| Crystal | Space group | Case | Functional | Volume [Å³ per atom] | measured |
|---|---|---|---|---|---|
| Mo1 Nb1 Re1 S8 W1 | No. 25 | -1% equibiaxial strain in (010) | r2SCAN+D3(BJ) | 17.6 | - |
| Al5 Bi1 Sb4 | No. 160 | - | PET-OMat-S (machine-learned potential) | 30.8 | - |
| h-TiAl₂ | - | -1.5% equibiaxial strain in (001) | DFT-PBEsol | 15.3 | unstrained TiAl2 (Cmmm): volume = 16.09 Å³/atom (diffraction) |
| Cd1 Mg2 S4 Zn1 | No. 123 | - | SevenNet-l3i5 (machine-learned potential) | 18.6 | - |
| Co4 Fe9 Mn3 | No. 47 | -1.5% uniaxial strain parallel to [001] | SevenNet-l3i5 (machine-learned potential) | 11.3 | - |
| Ge2 N4 Sn1 | No. 74 | - | DFT-PBE | 11.4 | - |
| HZO (HfZrO₄) | No. 59 | +1% uniaxial strain parallel to [010] | BLYP | 11.9 | - |
| Al1 S3 V1 | No. 155 | - | DFT-PBEsol | 16.8 | - |